Simulation summary

B2 RuAl (Pm-3m)
functional: r2SCAN
volume per atom: 13 Å³ per atom
experiment: volume = 13.39 Å³/atom (diffraction)

α-alane (AlH3), at 6 gigapascals
functional: PBEsol
volume per atom: 7 Å³ per atom
experiment: AlH3 (Pnnm) at ambient pressure: volume = 9.52 Å³/atom (293 K, diffraction)

rock-salt PbSe (Fm-3m), at 2 GPa
functional: PBE
volume per atom: 29 Å³ per atom
experiment: PbSe (Fm-3m) at ambient pressure: volume = 28.71 Å³/atom (diffraction)

hawleyite (CdS)
functional: r2SCAN+D4
volume per atom: 25 Å³ per atom
experiment: volume = 24.81 Å³/atom (diffraction)

CdPbSe2 (P-4m2)
functional: LDA
volume per atom: 32 Å³ per atom

CuAu-ordered InGaP2 (P-4m2), +2% biaxial strain in the (001) plane
functional: PBEsol
volume per atom: 23 Å³ per atom

ZnMgSSe (#156), at 6 gigapascals
functional: PBEsol
volume per atom: 21 Å³ per atom

AuTa (#221)
functional: PET-OMAD-S (machine-learned potential)
volume per atom: 17 Å³ per atom